DFT results

In the lab, unstrained Ba2CaWO6 (I4/m) shows a volume of 14.81 Å³/atom (diffraction). At the DFT-PBE level, Ba<sub>2</sub>CaWO<sub>6</sub> (I4/m, No. 87) (-1.2% biaxial strain in the (110) plane) shows an average volume per atom of 15 Å^3/atom.
At the DFT-PBE level, TiNbCoAl<sub>3</sub> (Amm2, No. 38) shows a magnetic moment of 0.1 μB per atom.